Simulation summary

[PET-OMat-S (machine-learned potential)] HfIrSi₂ (Pmn2₁, No. 31): bulk modulus B = 176 GPa
[PET-OMat-S (machine-learned potential)] Mg3VO4 (Cmmm) (remark: not the ground state): bulk modulus B = 149 GPa
[MACE-MPA-0 (machine-learned potential)] Hf₂TiAu₉ (P3̄m1, No. 164): bulk modulus B = 135 GPa
[HSE] La₂Sc₂Sn₂N (I4/mmm, No. 139): bulk modulus B = 78 GPa
[PET-OMAD-S (machine-learned potential)] Ga₂S₃ (Imm2, No. 44): bulk modulus B = 31 GPa [measured: Ga2S3 (Cc): bulk modulus 49 GPa (powder, high-pressure X-ray diffraction data of Lai et al.)]
[GGA-PBEsol] Ta₂WMoN₄ (Amm2, No. 38): bulk modulus B = 374 GPa
[PET-OMAD-S (machine-learned potential)] MgAg₂SiS₄ (P4̄2m, No. 111): bulk modulus B = 64 GPa
[HSE06+D3(BJ)] In₂Ga₂SeS₂Te (Cm, No. 8): bulk modulus B = 35 GPa
[HSEsol] AgSO₃ (P2₁/m, No. 11): bulk modulus B = 63 GPa
[GGA-PBEsol] SrCdO₂ (R3̄m, No. 166): bulk modulus B = 114 GPa
[GGA-PBEsol] Zn₆Se₂TeS₃ (P1, No. 1): bulk modulus B = 68 GPa
[PET-OMat-S (machine-learned potential)] RbNaMg2Bi2 (P4mm): bulk modulus B = 15 GPa
[MACE-MPA-0 (machine-learned potential)] Cd₃HgSb₄As₃P (R3m, No. 160): bulk modulus B = 20 GPa
[PET-OMat-S (machine-learned potential)] MgRuCuSn (F4̄3m, No. 216): bulk modulus B = 118 GPa
[MACE-MPA-0 (machine-learned potential)] BaLaZr2O6 (P4/mmm): bulk modulus B = 158 GPa
[GFN1-xTB (tight binding)] Pb₅Se₄Te (R3̄m, No. 166): bulk modulus B = 97 GPa
[DFT-LDA] MgLaCuP₂ (P3m1, No. 156): bulk modulus B = 88 GPa
[PBEsol+D3(BJ)] Mg6SnO8 (Fm-3m): bulk modulus B = 142 GPa
[GGA-PBEsol] Rh (P6₃/mmc, No. 194): bulk modulus B = 296 GPa [measured: Rh (Fm-3m): bulk modulus 264.78 GPa (298 K)]
[GGA-PBEsol] Hf2VIn (P4/mmm): bulk modulus B = 121 GPa
[GGA-PBEsol] Zr₂CN₄ (P3̄m1, No. 164): bulk modulus B = 170 GPa
[SevenNet-0 (machine-learned potential)] Pd₃LiAg₂O₆ (P2/m, No. 10): bulk modulus B = 103 GPa
[GGA-PBEsol] Cu₂InCoSe₄ (I4̄2m, No. 121): bulk modulus B = 72 GPa
[PET-OMAD-S (machine-learned potential)] Zr₄RhGe (I422, No. 97): bulk modulus B = 121 GPa